First-principles data

At the PET-OMat-S (machine-learned potential) level, RhPt<sub>2</sub>Zn [No. 139] shows an average volume per atom of 14.8 Å^3/atom.
According to PET-OMat-S (machine-learned potential), CrPd<sub>2</sub>Ag [No. 123] has an average volume per atom of 15.6 Å^3/atom.
According to SevenNet-0 (machine-learned potential), Zr<sub>5</sub>Ni<sub>2</sub> [No. 15] has an average volume per atom of 19.9 Å^3/atom.
According to MACE-MPA-0 (machine-learned potential), Ta<sub>3</sub>W<sub>2</sub>Mo<sub>2</sub> [No. 2] has an average volume per atom of 16.8 Å^3/atom.
At the PET-OMat-S (machine-learned potential) level, Nb<sub>2</sub>AsP [No. 44] shows an average volume per atom of 17.0 Å^3/atom.
At the DFT (r2SCAN) level, Au<sub>2</sub>Ga<sub>2</sub>Sn [No. 194] shows an average volume per atom of 20.4 Å^3/atom.
At the r2SCAN+rVV10 level, MoPtNi<sub>2</sub> [No. 119] shows an average volume per atom of 12.7 Å^3/atom.
At the DFT (PBEsol) level, Ba4Bi2S [I4/mmm] shows an average volume per atom of 43.5 Å^3/atom.
At the DFT (r2SCAN) level, NbCrW<sub>2</sub>Os<sub>12</sub> [No. 156] shows an average volume per atom of 14.4 Å^3/atom.
At the Stillinger-Weber (force field) level, ZnHg<sub>3</sub>S<sub>2</sub>TeSe [No. 44] shows an average volume per atom of 26.4 Å^3/atom.
At the DFT (r2SCAN) level, Hf<sub>3</sub>TiMn<sub>3</sub>Ir [No. 47] (remark: doubtful) shows an average volume per atom of 15.6 Å^3/atom.
According to DFT (r2SCAN), TaNi2Al5 [I4/mmm] has an average volume per atom of 13.7 Å^3/atom.
According to DFT (PBEsol), Bi<sub>2</sub>MoO<sub>6</sub> [No. 41] has an average volume per atom of 13.8 Å^3/atom. In the lab, Bi2MoO6 (Pca21) shows a volume of 13.62 Å³/atom (diffraction).
At the DFT (PBEsol) level, Y<sub>5</sub>SiTe<sub>5</sub> [No. 12] shows an average volume per atom of 29.6 Å^3/atom.
According to DFT (PBEsol), Al3InGa6P10 [P1] has an average volume per atom of 20.7 Å^3/atom.
According to DFT (r2SCAN), Sc4Ni3PtPd4Zn2Cd2 [Fmm2] has an average volume per atom of 15.7 Å^3/atom.
According to PET-OMat-S (machine-learned potential), Re<sub>3</sub>Fe<sub>3</sub>Ga<sub>2</sub> [No. 47] has an average volume per atom of 13.6 Å^3/atom.
According to DFT (PBEsol), Fe2Co3Pt3Ni4 [P-1] has an average volume per atom of 11.9 Å^3/atom.
At the PET-OMAD-S (machine-learned potential) level, wurtzite magnesium sulphide [No. 186] shows an average volume per atom of 22.5 Å^3/atom. As measured, MgS (Fm-3m) has a volume of 17.61 Å³/atom (diffraction).
At the hybrid DFT (HSE06) level, CaMnF<sub>6</sub> [No. 12] shows an average volume per atom of 16.0 Å^3/atom.
At the rev-vdW-DF2 level, Sn<sub>3</sub>S<sub>4</sub>Se<sub>2</sub> [No. 12] shows an average volume per atom of 24.3 Å^3/atom.
According to PET-OMat-S (machine-learned potential), Mn<sub>8</sub>Co<sub>4</sub>Si<sub>3</sub>Ge [No. 215] has an average volume per atom of 11.3 Å^3/atom.
At the MACE-MPA-0 (machine-learned potential) level, Ba<sub>2</sub>HfO<sub>4</sub> [No. 139] shows an average volume per atom of 17.2 Å^3/atom.
According to PET-OMat-S (machine-learned potential), NiSiP2 [P3m1] has an average volume per atom of 16.9 Å^3/atom.